Calculated properties

K2Fe2Ta4O13 (C2/m)
functional: PBE+U
largest spin moment on one atom: 3.740 μB

GdCoPd12 (Fm-3c)
functional: PBE+U
largest spin moment on one atom: 6.920 μB

Ca2Cu3O4Cl2 (I4/mmm)
functional: HSE06
largest spin moment on one atom: 0.752 μB

MnCsI3 (P6_3/mmc), biaxially strained by -2.4% in the (0001) plane
functional: PBE+U
largest spin moment on one atom: 4.570 μB
lab value: unstrained MnCsI3 (P63/mmc): ordered moment 3.7 μB (powder, for Mn, neutron diffraction)

Eu3SrO4 (Pm-3m)
functional: HSE06
largest spin moment on one atom: 6.768 μB

Cd4Ni2La (P4_2/mnm)
functional: GGA-PBE
largest spin moment on one atom: 0.000 μB

FeBr3 (R-3), biaxially strained by -1.2% in the (0001) plane
functional: rVV10
largest spin moment on one atom: 3.592 μB
energy relative to the unstrained cell: 1.354 meV/atom
mean in-plane stress, positive in tension: -0.684 GPa
lab value: unstrained FeBr3 (R-3): ordered moment 4.9 μB (single crystal, for Fe, 4.8 K, single-crystal neutron diffraction)

Cr2CuAgSe4 (Cm)
functional: GGA-PBE
largest spin moment on one atom: 2.736 μB

Cr5Sc2C4 (Pbam)
functional: GGA-PBE
largest spin moment on one atom: 0.000 μB

VS2, sheet
functional: r²SCAN
largest spin moment on one atom: 0.931 μB

Cs2NaFeF6 (Fm-3m)
functional: mBJ
largest spin moment on one atom: 4.272 μB

BaNi2B2O7 (Cmcm)
functional: PBE+U
largest spin moment on one atom: 2.060 μB

V2MnO6 (C2/m), under 16 GPa pressure
functional: GGA-PBE
largest spin moment on one atom: 3.986 μB

MnGeSb2TeSe4 (Cm)
functional: GGA-PBE
largest spin moment on one atom: 4.238 μB

AlCrZnO4 (Imma)
functional: PBE+U
largest spin moment on one atom: 2.940 μB

CoFeGd3 (C2/m)
functional: PBE+U
largest spin moment on one atom: 7.130 μB

CuRh2O4 (Fd-3m)
functional: revPBE
largest spin moment on one atom: 0.000 μB
lab value: CuRh2O4 (I41/amd): ordered moment 0.56 μB (for Cu, reduced by quantum fluctuations, at 4 K, by neutron diffraction, on a powder)

EuPd2Sn2 (P4/nmm), +1.5% biaxial strain in the (100) plane
functional: GGA-PBEsol
largest spin moment on one atom: 6.524 μB
energy relative to the unstrained cell: 3.086 meV/atom
mean in-plane stress, positive in tension: 1.485 GPa

MoO2 (Fm-3m)
functional: LDA
largest spin moment on one atom: 1.656 μB

SnNiO2Cl2, ultrathin sheet, uniaxially strained by +0.75% along a shortest lattice vector
functional: revPBE
largest spin moment on one atom: 1.565 μB
energy relative to the unstrained cell: 0.345 meV/atom
uniaxial stress, positive in tension: 0.793 N/m

GeVP3 (Pnma)
functional: GGA-PBE
largest spin moment on one atom: 1.720 μB

VMoSe4 (P-6m2)
functional: GGA-PBEsol
largest spin moment on one atom: 0.755 μB

AlMn4SiO8 (P-1)
functional: PBE+U
largest spin moment on one atom: 4.630 μB

ZnCoCs6Cl10 (I-42m), uniaxially strained by -1.6% along [110]
functional: GGA-PBEsol
largest spin moment on one atom: 2.380 μB
energy relative to the unstrained cell: 0.592 meV/atom
uniaxial stress, positive in tension: -0.296 GPa